First-principles data

According to r²SCAN, niobium pentoxide in Pbam (+0.5% strain applied along the [010] axis) (remark: doubtful: two programs disagree under PBEsol) has a lattice parameter b of 12.43 Å.
At the optB88-vdW level, Zn₂AsBr in R3m (shear strain of +2.25% between the [0001] and [11̄00] directions) shows a lowest ω_opt(Γ) (< 0 if imaginary) of 50.62 1/cm.
At the r2SCAN+D3(BJ)-ATM level, Mo₂SSe₃ in P3m1 shows a mean atomic volume of 20 Å3/atom.
At the PET-OMAD-S (machine-learned potential) level, Ca₆PBiCl₆ in P4/mmm shows a lowest ω_opt(Γ) (< 0 if imaginary) of 47.06 1/cm.
According to PBE+U, Pb2FeV2O8 in P21/m has a mean atomic volume of 16 Å3/atom.
At the GGA-PBEsol level, SnGe in Fmmm shows a mean atomic volume of 23 Å3/atom.
At the SevenNet-0 (machine-learned potential) level, BaPbHf2O6 in Amm2 shows an isotropic shear modulus μ (Hill approximation) of 75.27 GPa, an aggregate Young's modulus Y (VRH) of 192.4 GPa, a Poisson's ratio (Hill) of 0.278, a longitudinal wave velocity of the polycrystalline aggregate of 5.213 km/s, a vt (polycrystal) of 2.892 km/s and a Debye temperature (elastic) of 391.4 K.
According to GGA-PBE, Ti₄CrMoN₆ in C2/m has a net spin moment of 0.2 Bohr magnetons per atom.
According to GGA-PBE, WMo₇N₈ in P6̄m2 (biaxial ε∥ = -0.8%, (0001) plane) has a mean density of states in a window of roughly ±0.4 eV centred on EF of 0.405 states/eV per atom, a strain energy per atom of 3.211 meV per atom and an average in-plane stress (tensile positive) of -5.929 GPa.
At the PET-OMat-S (machine-learned potential) level, cubic potassium hexachlorostannate (+1% strain applied along the [111] axis) shows a strain energy per atom of 0.153 meV per atom and an axial stress under uniaxial loading (tensile positive) of 0.165 GPa.
According to r²SCAN, Zr3Co3Ge2Si in P-6 (remark: doubtful) has a largest local magnetic moment (spin contribution) of 1.136 Bohr magnetons.
According to GGA-PBE, Ba₃HfZr₂O₉ in Cmmm (biaxial ε∥ = +1%, (001) plane) has a computed minimum direct energy gap of 3.402 eV.
According to PET-OMat-S (machine-learned potential), WMoCo₂ in Cmmm (remark: without LO-TO splitting) has a highest Γ-point phonon frequency of 241 1/cm.
At the GGA-PBE level, SnSiO₄ in Cmmm shows a mean atomic volume of 10 Å3/atom.
According to PBE0@PBE, InGaN2 in P3m1 (P3m1 order with 25% unlike pairs) has a computed band-gap energy of 1.9 eV. In experiments on In0.5Ga0.5N (alloy, wurtzite, P63mc), the band gap is 1.75 eV (film, 295 K, optical absorption).
At the PBE+D3(BJ) level, Zr₂SeTe₃ in P3m1 shows a lattice parameter a of 3.833 Å, a cell length c of 12.90 Å, a ρ of 6.521 g/cm³, a mean nearest-neighbour distance of 2.820 Å, a d_min(Zr–first shell) of 2.683 Å and a longest Zr–neighbour distance in the first coordination sphere of 2.904 Å.
At the PET-OMat-S (machine-learned potential) level, Ni₃SeO₆ in R3 (biaxial ε∥ = +0.5%, (101̄0) plane) (remark: not the ground state) shows a strain energy per atom of 0.434 meV per atom and an average in-plane stress (tensile positive) of 1.393 GPa.
According to optB88-vdW, W₃SnSe₆Te₂ in P6̄m2 has an E_f of -0.2 eV/atom.
At the PET-OMat-S+D3(BJ) (machine-learned potential) level, Al8Te2Se3S3 in Cm (remark: without LO-TO splitting) shows a highest Γ-point phonon frequency of 456 1/cm.
According to r²SCAN, WTaSi4 in Cmme has a computed band-gap energy of 0.0 eV.
According to r²SCAN, copper(I) bromide in Fm3̄m has a conduction-band effective mass of 0.33 m₀. As measured, CuBr (F-43m) has an electron mass of 0.21 m_e (quoted handbook value).
According to GGA-PBE, Mo₂SeTe₃ in P3m1 (biaxial ε∥ = +1.5%, (0001) plane) (remark: doubtful) has a conduction-band effective mass of 0.54 m₀.
At the GGA-PBE level, Sr2PbTiO6 in P4mm shows a mh* (harmonic average over directions) of 1.566 m₀.
According to vdW-DF-cx, Hf₄CN₂ in I4/mmm (lattice fixed to that of Nb₄CN₂) has a mean density of states in a window of roughly ±0.2 eV centred on EF of 0.468 states/eV per atom.
At the r²SCAN level, ZrMoN₂ in P3m1 shows a mean atomic volume of 11 Å3/atom.
According to GGA-PBE, Ce₂ZrO₆ in P3̄m1 (biaxial ε∥ = -0.8%, (0001) plane) has a lattice parameter a of 3.770 Å, a cell length c of 9.279 Å, a ρ of 6.796 g/cm³, a mean nearest-neighbour distance of 2.262 Å, a d_min(O–first shell) of 2.171 Å and a longest O–neighbour distance in the first coordination sphere of 2.734 Å.
At the r2SCAN+SOC level, Zr₃Mo₃Bi₂ in R32 (biaxial ε∥ = -2%, (0001) plane) (remark: doubtful) shows a mean density of states in a window of roughly ±0.2 eV centred on EF of 0.499 states/eV per atom.
At the GGA-PBE level, Na₂BaSnO₄ in P6̄m2 (lattice fixed to that of Na₂PbSnO₄) shows a mean nearest-neighbour distance of 2.175 Å and an avg. NN distance at the Ba site (3 neighbors) of 2.322 Å.
At the RPBE level, Na3AgH4O4 in Cm (-2.25% uniaxial strain along [010]) (remark: doubtful) shows a mh* (harmonic average over directions) of 2.694 m₀.
At the PET-MAD-S 1.6+D3(BJ) (machine-learned potential) level, Ti₂Pt₂GeSi in R3m (biaxial ε∥ = +2%, (112̄0) plane) shows a strain energy per atom of 11.12 meV per atom and an average in-plane stress (tensile positive) of 5.165 GPa.
According to LDA, LaYN₂ in P4/mmm has an E_f of -1.8 eV/atom.
According to PET-MAD-S 1.6 (machine-learned potential), R8 Ge in R-3 (remark: without LO-TO splitting) has a highest Γ-point phonon frequency of 262 1/cm. As measured, Ge (Fd-3m) has a highest zone-centre phonon of 301 cm⁻¹ (Raman spectroscopy).